DFT results

* ZrCu2O4 [I4_1/a, no. 88], (103) surface plane: r²SCAN+U surface energy 1.69 J m⁻²
* cubic perovskite rubidium niobate, (211) surface plane: r²SCAN+rVV10 (remark: may be polar) surface energy 2.03 J m⁻²
* La4ON [P4/nmm, no. 129]: r²SCAN (remark: the magnetic order is undecided) maximum local moment m_max 0.11 μB, magnetization 0.06 T, absolute spin polarisation at the Fermi level 13 %
* bismuth(III) selenide [Cmcm, no. 63]: r²SCAN+rVV10 V/N 29.1 Å³/atom; vs lab value: Bi2Se3 (R-3m): volume = 28.38 Å³/atom (diffraction)